Calculations on monoclinic CdZnAlGa3O8 (Cm) with DFT-PBE yield a mixing enthalpy with respect to C2/m CdZnGa4O8 and C2/m CdZnAl4O8 of 10.31 meV/atom.

With rSCAN, we obtain for Hf5ZrN4 (Pm) (remark: doubtful: it includes the strain energy of another functional's geometry) a ΔHf of -1.7 eV per atom.

With EAM (force field), we obtain for Ni (Im-3m) an elastic modulus C11 of 101.9 GPa, an elastic modulus C12 of 165.0 GPa and an elastic modulus C44 of 135.6 GPa.

Experimentally, TlSe (I4/mcm) has a volume of 28.02 Å³/atom (diffraction). With DFT-r2SCAN, we obtain for tetragonal thallium monoselenide a volume per atom of 29 Å3/atom.

Experiment gives bulk InS (Pnnm) a band gap of 1.9 eV (single crystal, 300 K, optical measurements). With HSE03, we obtain for a nanosheet of monoclinic indium monosulfide (InS) (C2/m) (5L) a calculated band-gap energy of 1.9 eV.

With DFT-PBEsol, we obtain for S-site P in trigonal Zn6SSe5 (P3m1) (site fraction 1/4) a substitution energy of 2.2 eV.

With PW91, we obtain for the (110) facet of tetragonal tin diselenide (SnSe2) (I-42d) (17.8-Å-thick slab) a valence band maximum below the vacuum level of 6.2 eV.

With DFT-PBEsol, we obtain for the (0001) trigonal Co2Ni surface (P-3m1) (6.0-Å-thick slab) a magnetization M of 1.3 Bohr magnetons per atom.

With DFT-r2SCAN, we obtain for the (010) surface of SnSi5C2 (Cm) (5.4 Å film) a calculated band-gap energy of 0.0 eV.

Calculations on the (001) facet of tetragonal scandium niobate (ScNbO4) (I4_1/a) (8.0-Å-thick slab) with DFT-PBE yield an E_vac − E_CBM of 4.3 eV.

With DFT-PBE, we obtain for the (11-20) surface of SnSiC2 (P3m1) (6.7 Å film) a calculated lowest direct band-gap energy E_dir of 0.670 eV.

With DFT-PBEsol, we obtain for a neutral Sn monovacancy in rhombohedral Sn3Ge3N8 (R-3m) (28 atoms/cell) a mean outward NN displacement Δr around the defect of 0.102 angstrom and a largest host-atom relaxation distance of 0.149 angstrom.

In the lab, Ge3N4 (phase not stated) shows a formation enthalpy of -65.3 kJ/mol (298 K). Calculations on phenacite-type germanium nitride with DFT-PBE (remark: doubtful: it includes the strain energy of another functional's geometry) yield a ΔHf of 0.0 eV per atom.

With DFT-PBEsol, we obtain for the (010) orthorhombic TaNbAsP surface (Imm2) (8.5-Å-thick slab) (remark: doubtful: it includes the strain energy of another functional's geometry) a specific surface energy of 2.8 J/m^2.

With DFT-PBEsol, we obtain for Ge-site Bi (next to 4 Si) in trigonal Si3Ge2Sn (P3m1) ((0001) biaxial strain ε∥ = +1% (ordered-cell indexing), 1 of 8 sublattice sites) a lattice constant a of 4.066 angstrom, a c of 9.930 angstrom, an average distance from the impurity site to the 4 nearest atoms of 2.680 angstrom and a change in average atomic volume of 1.217 %.

With revPBE, we obtain for Au substituting for Ag (site 1 of 2) in Ag3Cu3Sn2 (Pmm2) (16.7% Au) an electronic DOS in a window of about ±0.4 eV centered on the Fermi energy of 0.275 states/eV per atom.

With DFT-PBEsol, we obtain for neutral Ni on the Co site in orthorhombic CoNiGe2 (Pmn2_1) (32 atoms/cell) an electronic DOS in a window of about ±0.4 eV centered on the Fermi energy of 0.414 states/eV per atom.

With DFT-PBEsol, we obtain for a neutral Ru monovacancy (site 3 of 3) in hexagonal Ru5Pt (P-6m2) (Ru-rich chemical potentials, 24 atoms per supercell, biaxial ε∥ = +1.5% in (0001)) (remark: doubtful: it includes the strain energy of another functional's geometry) an E_form of 3.8 eV.

With DFT (LDA), we obtain for HfZrSn2S8 (Pm) (remark: doubtful: it includes the strain energy of another functional's geometry) a ΔHf of -1.1 eV per atom.

With DFT-r2SCAN, we obtain for tetragonal magnesium tantalate (MgTa2O6) (P4_2/mnm) (remark: doubtful: it includes the strain energy of another functional's geometry) a ΔHf of -3.2 eV per atom.

With HSE06@PBE, we obtain for the (11-20) rhombohedral BaSrO2 surface (R-3m) (7.6-Å-thick slab) an E_vac − E_CBM of 1.1 eV.

With DFT-PBEsol, we obtain for monoclinic Ge2Sc2SeTe4 (Cm) a ΔHf of -0.7 eV per atom.

With DFT-PBEsol, we obtain for orthorhombic SrCaCu3O5 (Imm2) an average nearest-neighbor distance around Ca (CN = 8) of 2.522 angstrom.

Calculations on a neutral Al monovacancy in tetragonal lanthanum aluminate (LaAlO3) (I4/mcm) (40 atoms/cell) with DFT-PBE yield a mean outward NN displacement Δr around the defect of 0.124 angstrom and a largest host-atom relaxation distance of 0.169 angstrom.